Calculated properties

revPBE predicts that SrAuSi3 in I4mm, tetragonal has an average DOS within approximately ±0.4 eV of the Fermi level of 0.284 states/eV per atom. LDA predicts that InGaAs2 in P3m1, trigonal has a mean atomic volume of 24.8 Å^3/atom. PBEsol gives Mo-site Ag (Ag_Mo) in TaWMo2 in Fm-3m, cubic (1 in 16) a cell length a of 6.342 Å, an average bond length at the dopant site (8 nearest neighbors) of 2.787 Å and a relative change in volume per atom of 0.292 %. PBEsol predicts that HfTiTa2Si8 in Cm, monoclinic has a mean atomic volume of 14.8 Å^3/atom. PBEsol gives the (001) surface of CoPdGeSi in P21 (4.7 Å film) an E_surf of 1.28 J/m². PW91 gives TiIrSi2 (100) in Pmn21, orthorhombic (7.9 Å film) a vacuum work function of 4.55 eV. PBE gives Sn-site Fe (Fe_Sn) in rutile tin(IV) oxide (1 in 8) (remark: doubtful) a substitution energy of 2.14 eV. PBE gives a neutral missing B atom (v_B) (3-fold site) in BaB2S4 in Cc, monoclinic (28-atom cell, from the pure elements) (remark: doubtful: it includes the strain energy of another functional's geometry) a defect formation energy of 2.70 eV. LAK predicts that Ta3NbN4O4 in P1, triclinic has a calculated VBM–CBM gap of 2.56 eV. PET-OMAD-S (machine-learned potential) gives Pb-site Sb (Sb_Pb) in PbSnSSe in R3m, rhombohedral (1 in 7) a substitution energy of 0.94 eV. In experiments on Fe (Im-3m), the work function is 4.67 eV. PBE gives hcp elemental iron (10-11) (11.2 Å film) (remark: doubtful) a vacuum work function of 5.04 eV. Measurements on Ga2Te5 (I4/m) find a = 7.913, c = 6.848 Å (X-ray diffraction) and a density of 5.85 g/cm³ (tetragonal, single crystal, directly measured density). PBEsol predicts that Ga2Te5 (digallium pentatelluride) in I4/m, tetragonal has a cell length a of 7.874 Å, a unit-cell parameter c of 6.811 Å, a mass per unit volume of 6.115 g/cm³, an average nearest-neighbor distance of 2.702 Å and a mean Ga–neighbor distance (4 nearest neighbors) of 2.650 Å.